DFT results

compound & symmetry & case & functional & remark & result & measured \\
\hline
CaLaAsSe & R3m & - & HISS & - & calculated smallest direct gap 2.079 eV & - \\
Ra₂TeH₂ & - & (101)-oriented slab, approximately 8 Å thick, indexed in the ordered unit cell, with I on the outermost H sites & DFT (PBEsol) & - & calculated smallest direct gap 2.204 eV & - \\
ZnCaP & C2/m & - & N12 & - & calculated smallest direct gap 0.726 eV & - \\
Pb₂SSe & I4₁/amd & (110) surface, 10.6 Å thick film & optB88-vdW & doubtful: the gap is so narrow that the bands may be crossed or inverted & calculated smallest direct gap 0.146 eV & bulk PbS0.5Se0.5 (alloy, Fm-3m): band gap 0.33 eV (300 K) \\
Sn₂GeSi & Ama2 & (100) surface, slab thickness 8.5 Å, H-passivated & optB88-vdW & - & calculated smallest direct gap 1.142 eV & - \\
Ba2ZnSn & P21/m & (010) surface, 9.6 Å film & HSE06 hybrid DFT & - & calculated smallest direct gap 0.329 eV & - \\
Bi₂SnBa₂ & Cmc2₁ & - & HISS & - & calculated smallest direct gap 0.681 eV & - \\
ZnBeS₂ & I4̄2d & - & HSE06 hybrid DFT & - & calculated smallest direct gap 4.152 eV & - \\
AlGaPAs & P3m1 & - & DFT (PBEsol) & - & calculated smallest direct gap 1.069 eV & - \\
Na₂RbSbO₄ & I4̄2m & (100) surface, 8.9 Å thick film & HSE06 hybrid DFT & - & calculated smallest direct gap 4.151 eV & - \\
TaMgCaN₃ & P2₁/m & (001) surface, 7.7 Å thick film & HSE06 hybrid DFT & - & calculated smallest direct gap 2.593 eV & - \\
K2CdGeSe4 & - & (100) film, about 8 Å thick (on the ordered crystal's own axes), with Te for the outermost Se & DFT (PBEsol) & - & calculated smallest direct gap 1.477 eV & - \\
GaGeSe & R-3m & sheet, 2 layers & HSE06+D3 & - & calculated smallest direct gap 1.243 eV & - \\
Sr₃BaS₄ & P4/mmm & - & HISS & - & calculated smallest direct gap 3.693 eV; hole mass (harmonic mean over directions) 0.556 m_e & - \\
PtHf₂S₃Se₃ & Cm & - & HSE06+D3 & - & calculated smallest direct gap 1.638 eV & - \\
Al₂In₃P₃Sb₂ & R3m & (112̄0) surface, 6.3 Å thick film & HSE06 hybrid DFT & - & calculated smallest direct gap 0.937 eV & - \\